Computed values

| formula | space group | system | method | remark | result | observed |
|---|---|---|---|---|---|---|
| Mn9SiGe2 | P-3m1 | - | SOGGA11 | - | energy of formation -0.12 eV/atom | - |
| Ru2CoNi2Al3 | R3m | - | DFT-PBEsol | - | energy of formation -0.44 eV/atom | - |
| MnPdNiGa | I-4m2 | - | DFT (LDA) | - | theoretical band gap 0.00 eV | - |
| LaScAgGa | - | film, in (110) orientation,, approximately 13 Å thick, with Sn on the outermost Ga sites | MS-PBEl | - | theoretical band gap 0.00 eV | - |
| ordered Ta0.6Nb0.4N | P-6m2 | C_N defect (next to 6 Nb), with 6.67% carbon | r2SCAN+rVV10 | - | density of states within about 0.4 eV of the Fermi level 0.203 states/eV per atom | - |
| HfMoSn2Se8 | - | Bi_Sn defect in a sheet, sublattice concentration 1/6 | MS1 | doubtful: a reported test of magnetic order or of stability may not show what is said of it | work function 5.33 eV | - |
| chalcopyrite ZnSnP2 | I-42d | Cr substituting for Sn, 1 in 8 | DFT-PBEsol | - | substitution energy 1.12 eV | - |
| ScFeGe | I4/mmm | - | DFT-r2SCAN | doubtful: it relaxed to a cell whose proportions differ from the given one's by over 8% | density of states within about 0.4 eV of the Fermi level 0.730 states/eV per atom; spin polarisation near the Fermi level -25.57 %; largest spin moment on one atom 2.789 μB | ScFeGe (hexagonal Fe2P-type, P-62m): ordered moment = 0.53 μB (single crystal, for Fe, 4 K, single-crystal neutron diffraction) |